potassium zirconate [P63/mcm], (11-22) face by r²SCAN -> surface energy 0.64 J/m²
Mg2GaB3 [P3m1], spin polarisation off by r²SCAN -> volume 11.7 Å³ per atom
Cs2Zn3O4 [C2/c], (110) face by r2SCAN+rVV10 -> surface energy 0.43 J/m²
lanthanum nickel borocarbide [I4/mmm] by r²SCAN -> energy of formation -0.47 eV per atom
BaCe2Rh6 [R-3m], (0001) face by PBE -> surface energy 0.57 J/m²
CuSbI [R-3m] by HSE06+D3 -> net moment 0.00 μB per atom
MnRuAs [P-62m] by r²SCAN -> density 8.66 g/cm³, energy above competing phases -83 meV/atom, cohesive energy 4.52 eV/atom, states at Fermi level 0.20 per eV per atom
TlTeF5 [Pbcm] by r²SCAN -> volume 18.9 Å³ per atom [measured: TlTeF5 (Pnma): volume = 17.93 Å³/atom (diffraction)]
CdAlBr3Cl [P-1] by HSE06+D3 -> volume 29.8 Å³ per atom
indium germanate [Fd-3m] by r2SCAN+rVV10 -> net moment 0.00 μB per atom
barium hydride iodide [P4/nmm] by r²SCAN -> net moment 0.00 μB per atom
perovskite potassium magnesium trifluoride [Pm-3m], (110) face by r²SCAN -> surface energy 0.87 J/m²
PuMg2Ni2 [Pmmn] by r²SCAN -> energy of formation -0.08 eV per atom
TlScSe2 [P-3m1] by r2SCAN+rVV10 -> net moment 0.00 μB per atom
BN: monolayer hexagonal BN with 1 C, 1 N and 1 H added, structure 777c06 by r²SCAN -> energy from the start -1.07 eV
K2MgCl4 [I4/mmm] by evGW0 from r2SCAN -> least direct gap by evGW0 8.94 eV
SnS containing 10^18.4 Na atoms/cm³, grown at 300 °C and anion richness 1 (0 = anion-poor, 1 = anion-rich) by our DFT code (r2SCAN) (remark: in holes, at the solubility limit) -> log10 of the doping limit per cm³ 20.09
H3CO–Si(O)(O)–Si(O)(O)–NH2 surface dimer at ε = +1.5% by PBE -> strain and crowding energy 1.13 eV per dimer, ionisation energy 3.71 eV
HfCu4Al8 [I4/mmm] by r²SCAN -> density 5.76 g/cm³, energy above competing phases 41 meV/atom, cohesive energy 4.15 eV/atom, states at Fermi level 0.27 per eV per atom
F–Si–CH2–Si(NH)–NH2 dimers at −1% strain by VASP (PBE, half hole) -> N 1s shift 0.04 eV, Si 2p shift of the left atom 1.50 eV
7 um of 2H-AlGaN2 at a doping level of 1E16/cm3 by VASP (PBE) -> breakdown voltage 1720 V, peak field at breakdown 3.18 MV/cm, log10 of the tunnelling current at breakdown -4.96 A/cm², electrons' drift velocity at breakdown 0.984 10⁷ cm/s
BaCaH4 [Pmc21] by HSE06 -> computed least direct gap 4.31 eV
CoSn-type PtTl, compare: structure by LDA -> volume in LDA 20.87 Å³ per atom, formation energy in LDA -0.125 eV per atom
LiTa2CS2 [P-3m1] by r²SCAN -> energy of formation -1.17 eV per atom
CeRu2C2 [Fddd] by r²SCAN -> volume 13.8 Å³ per atom
MgTe with 48% ZnTe, doped with 10^18 cm⁻³ Li, grown at 500 °C with anion share 1 by VASP (PBEsol with hybrid band edges) (remark: in holes, at the solubility limit) -> log10 of the doping limit per cm³ 14.14
BiBrCl6 [C2], (001) face by vdW-DF3-opt2 -> ionization potential 7.62 eV
InGaO3 II by r²SCAN -> mean electron mass 0.23 electron masses
IrZn2 [Cmcm] by PBEsol -> energy of formation -0.23 eV per atom
NiV2S4 [C2/m] by r²SCAN -> net moment 0.29 μB per atom
ScAlO3 perovskite [Pnma] by PBEsol -> volume 9.2 Å³ per atom [measured: volume = 9.30 Å³/atom (293 K, diffraction)]
Zr2AsS2 [R-3m] by r2SCAN+rVV10 -> volume 21.8 Å³ per atom